Computed values

At the r2SCAN meta-GGA level, BaCuZn2 (R3m, #160) shows a volume of 23.5 Å³ per atom.

At the DFT (PBEsol) level, ordered Ta0.5Nb0.5Fe2 (P-3m1, #164) (remark: doubtful) shows a volume of 12.3 Å³ per atom.

According to HSE06 hybrid DFT, ordered CdSe0.2Te0.8 (I-4m2, #119) has a volume of 34.0 Å³ per atom.

At the DFT (PBEsol) level, AlIn2N2P (P3m1, #156) shows a volume of 16.5 Å³ per atom.

At the PET-MAD-S 1.6 (machine-learned potential) level, SnBrCl (Cmmm, #65) shows a volume of 34.1 Å³ per atom.

At the MACE-MPA-0 (machine-learned potential) level, Fe3As (P63/mmc, #194) shows a volume of 11.7 Å³ per atom.

According to PBEsol0, RbCaSbCl6 (P312) has a volume of 33.2 Å³ per atom.

At the DFT (PBEsol) level, Ni3Ag2Cu2 (C2/m, #12) shows a volume of 12.4 Å³ per atom.

At the DFT (PBEsol) level, Sr2AgAuBi2 (P-4m2) (+1% uniaxial strain along [100]) shows a volume of 29.5 Å³ per atom.

According to PET-OMat-S (machine-learned potential), MgHg6Se5Te2 (R3m) has a volume of 32.1 Å³ per atom.

According to r2SCAN meta-GGA, V4CrS4 (I4/m, #87) has a volume of 13.8 Å³ per atom.

At the rMS-RPBEl level, ScPtCoCu (Pmmm, #47) shows a volume of 14.2 Å³ per atom.

According to r2SCAN meta-GGA, Co3PtCu (R3m, #160) (at 5 GPa) has a volume of 11.9 Å³ per atom.

According to HSE06 hybrid DFT, Al2B4As3PSb2 (Cm) (-3% uniaxial strain along [010]) has a volume of 17.4 Å³ per atom.

At the PET-MAD-S 1.6 (machine-learned potential) level, ordered FrPtBr1.5Cl1.5 (R-3m, #166) shows a volume of 27.9 Å³ per atom.

At the r2SCAN meta-GGA level, ordered Mg0.5Cd0.5CoNiIn (P-4m2, #115) (at 6 GPa) (remark: doubtful) shows a volume of 14.2 Å³ per atom.

At the r2SCAN meta-GGA level, Y3P2Bi (P-3m1, #164) shows a volume of 25.5 Å³ per atom.

At the r2SCAN meta-GGA level, ordered Sr0.5Ca0.5PdAl2Si (C2, #5) (-1.2% biaxial strain in the (100) plane) shows a volume of 18.8 Å³ per atom.

According to r2SCAN meta-GGA, Zn2SnPbAs4 (Ama2, #40) has a volume of 26.0 Å³ per atom.

According to BEEF-vdW, In2AlNAs2 (P-3m1) has a volume of 18.8 Å³ per atom.

At the PBEsol0 level, Li2AgAuP4 (P1) shows a volume of 17.2 Å³ per atom.

According to PBEsol+D3(BJ), carbon tetrafluoride phase II has a volume of 12.0 Å³ per atom. In the lab, it shows a volume of 13.32 Å³/atom (diffraction).

According to HSE06 hybrid DFT, AgZnNbO4 (I-4, #82) (+1.5% biaxial strain in the (001) plane) has a volume of 17.1 Å³ per atom.

According to DFT (PBEsol), SrSnO3 (strontium stannate) (Imma, #74) (at 7.5 GPa) has a volume of 12.7 Å³ per atom. Measurements on SrSnO3 (Pnma) at ambient pressure find a volume of 13.07 Å³/atom (diffraction).

At the r2SCAN meta-GGA level, ZrV2N (P4/nmm, #129) shows a volume of 13.0 Å³ per atom.

At the DFT (PBEsol) level, FeGa3 (iron trigallide) (P42/mnm, #136) (+1.5% uniaxial strain along [100]) shows a volume of 15.7 Å³ per atom. When unstrained FeGa3 (P42/mnm) is measured, the volume is 16.12 Å³/atom (diffraction).

At the r2SCAN meta-GGA level, Ni4AgGa (Cmmm, #65) shows a volume of 12.0 Å³ per atom.

According to EAM (force field), MoW6Al (P4/mmm) has a volume of 16.2 Å³ per atom.

According to HSE06 hybrid DFT, Sr2SiO4 (I4/mmm) has a volume of 12.0 Å³ per atom.

At the MS2 level, Ti6GaSi (P-6m2, #187) shows a volume of 15.6 Å³ per atom.

According to HSE06 hybrid DFT, Zr3Bi2Sb (Cmcm, #63) has a volume of 24.3 Å³ per atom.

At the PET-MAD-S 1.6 (machine-learned potential) level, ordered Mg0.5Hg0.5S0.75Te0.25 (R3m, #160) shows a volume of 26.9 Å³ per atom.